Calculated properties

Q: What does r2SCAN+D3(BJ)+SOC give for cubic Sr2AlNbO6 (strontium aluminum niobate) (space group Fm-3m) (+4.5% uniaxial strain along [111], other dimensions held)?
A: The E_strain is 24.79 meV/atom and the axial stress under uniaxial loading (tensile positive) is 14.50 GPa.

Experiment gives Cu2GeS3 (Cc) a band gap of 1.59 eV (exciton photoluminescence).
Q: What does vdW-DF-cx give for monoclinic copper germanium sulphide?
A: The computed E_gap is 0.2 eV.

Task: estimate the mBEEF result for tetragonal Cs2TeCl4IBr (space group I4mm).
Answer: cell volume per atom 38 Å^3/atom

When unstrained MgV2O6 (C2/m) is measured, the volume is 11.28 Å³/atom (diffraction).
Task: estimate the r2SCANh result for monoclinic MgV2O6 (magnesium metavanadate) (space group C2/m) (-1.6% biaxial strain in the (010) plane).
Answer: cell volume per atom 12 Å^3/atom